With r²SCAN+D3(BJ), we obtain for ZrVS4 (space group P2/m) a net spin moment of 0.17 μ_B/atom.

Calculations on Ag3TaSSe3 (space group #160) with rev-vdW-DF2 yield a C13 of 18.27 GPa, a C33 of 32.18 GPa, a C44 of 13.65 GPa, an isotropic Poisson ratio (VRH) of 0.318, a longitudinal acoustic velocity (polycrystalline average) of 2.481 km s⁻¹ and a shear sound speed (polycrystalline) of 1.281 km s⁻¹.

With DFT (r2SCAN), we obtain for SrGeSe2 (space group #8) a theoretical band gap of 1.49 eV.

With hybrid DFT (HSE06), we obtain for Sb3GaP4 (space group #156) (lattice fixed to that of In3GaP4) an electronic DOS in a window of about ±0.2 eV centered on the Fermi energy of 0.278 states/eV per atom.

With PET-OMat-S (machine-learned potential), we obtain for Al2AsBi (space group C222) an average volume per atom of 28.0 A^3/atom.

Calculations on YScAg (space group #107) with DFT-PBEsol yield an average volume per atom of 23.4 A^3/atom.

With PBEsol+SOC, we obtain for AuCu (space group Pm-3m) an average volume per atom of 14.1 A^3/atom. Experiment gives AuCu (P4/mmm) a volume of 14.39 Å³/atom (diffraction).

With DFT-PBEsol, we obtain for Pt2B (space group #58) (remark: without LO-TO splitting) a highest optical phonon frequency at Γ of 604 cm^-1.

Calculations on Cu2CdSiS4 (space group Pmn21) (at 7.5 GPa) with DFT-PBEsol yield a theoretical band gap of 1.39 eV. Measurements on Cu2CdSiS4 (Pmn21) at ambient pressure find an optical gap of 2.52 eV (at an unstated temperature, by diffuse reflectance spectroscopy).

Calculations on NaGaO2 (sodium gallate) (space group #122) with DFT (r2SCAN) yield a density of 4.024 g/cm^3, an average nearest-neighbour interatomic distance of 1.971 Å, a length of lattice vector a of 5.176 Å, a lattice constant c of 7.685 Å and a Na-site bond length averaged over the 4 nearest neighbours of 2.320 Å. In the lab, NaGaO2 (β-NaFeO2 type, Pna21) shows a density of 3.91 g/cm³.

With DFT (r2SCAN), we obtain for CaZrHf2O7 (space group #5) (-1% (001) biaxial strain) a lowest q = 0 optical phonon frequency ν_opt (minus sign if imaginary) of 37.88 cm^-1.

With DFT-PBEsol, we obtain for SrSeF6 (space group #12) (remark: doubtful) a density of 3.013 g/cm^3, a length of lattice vector a of 10.32 Å and a lattice constant c of 5.977 Å.